Task: estimate the vdW-DF-C09 result for Ti<sub>3</sub>Fe<sub>3</sub>Sn<sub>2</sub> in P-6m2, #187.
Answer: magnetic moment 0.57 μB/atom

Q: What does LDA give for a sheet of Ge2MoCrTe6 (-1% biaxial strain in its plane)?
A: The magnetic moment is 0.57 μB/atom.

Task: estimate the TPSS result for V2S5 in Cmmm (at 1.5 GPa).
Answer: magnetic moment 0.13 μB/atom

Q: What does r2SCAN give for normal spinel zinc ferrite (magnetic ordering: ferromagnetic) (remark: doubtful)?
A: The magnetic moment is 1.43 μB/atom.

Q: What does r2SCAN give for BaCr<sub>2</sub>As<sub>2</sub> in I4/mmm, #139?
A: The magnetic moment is 0.00 μB/atom.

Task: estimate the PBE result for La<sub>2</sub>MnAlO<sub>6</sub> in P4/mmm, #123 (8 GPa) (remark: doubtful).
Answer: magnetic moment 0.35 μB/atom

Task: estimate the LDA result for FeNi2 in Cmmm.
Answer: magnetic moment 1.26 μB/atom
Experimentally, FeNi2 (alloy, Fm-3m) has a saturation moment per atom of 1.444 μB (2 K, SQUID).

Task: estimate the PBE result for RhCo<sub>4</sub>Ni<sub>2</sub> in R3m, #160 (+3% (0001) biaxial strain).
Answer: magnetic moment 1.27 μB/atom

Q: What does PBE give for MnAgGe in I4/mmm, #139?
A: The magnetic moment is 1.05 μB/atom.

Task: estimate the PBE result for Re2SeTe3 in P3m1.
Answer: magnetic moment 0.17 μB/atom

Task: estimate the revPBE result for PdNi<sub>6</sub> in Immm, #71 (-0.8% (010) biaxial strain).
Answer: magnetic moment 0.62 μB/atom

Task: estimate the PBEsol result for MnFePtNi<sub>9</sub> in P3m1, #156 (-2.4% equibiaxial strain in (0001), other strain components zero).
Answer: magnetic moment 0.95 μB/atom

Task: estimate the PBE+D3(BJ) result for TiVS4 in P-3m1 (on the lattice of HfVS4).
Answer: magnetic moment 0.17 μB/atom

Q: What does LDA give for Fe<sub>2</sub>PCl in P4mm, #99 (uniaxially strained by +1% along [110])?
A: The magnetic moment is 1.05 μB/atom.

Task: estimate the PBE+rVV10L result for VNbO<sub>4</sub> in Cmmm, #65.
Answer: magnetic moment 0.30 μB/atom

Q: What does PBEsol give for GdAgGe in P-62m, #189 (-0.8% (0001) biaxial strain)?
A: The magnetic moment is 2.34 μB/atom.

Q: What does r²SCAN+rVV10 give for Co2PtNi in Pmmm?
A: The magnetic moment is 1.26 μB/atom.

Q: What does PBEsol give for Co15Al4 in P4/mmm (-1% biaxial strain in the (001) plane)?
A: The magnetic moment is 1.10 μB/atom.

Task: estimate the r²SCAN+rVV10 result for NbMo2ReS8 in P3m1 (under biaxial strain of -1.5% in the (0001) plane).
Answer: magnetic moment 0.05 μB/atom

Q: What does LDA give for Sr2TiMoO6 in I4/m (+2% biaxial strain in the (110) plane)?
A: The magnetic moment is 0.00 μB/atom.

Q: What does r2SCAN give for Ti<sub>3</sub>Ag in Pm-3m, #221 (+1% (001) biaxial strain)?
A: The magnetic moment is 0.00 μB/atom.

Q: What does PBE give for CoNiIn in P3m1, #156?
A: The magnetic moment is 0.38 μB/atom.

Q: What does PBE give for Ta<sub>5</sub>V<sub>5</sub>N<sub>12</sub> in P321, #150?
A: The magnetic moment is 0.09 μB/atom.

Task: estimate the r2SCAN result for Mn<sub>3</sub>CoTi<sub>2</sub>O<sub>8</sub> in I2<sub>1</sub>2<sub>1</sub>2<sub>1</sub>, #24.
Answer: magnetic moment 0.14 μB/atom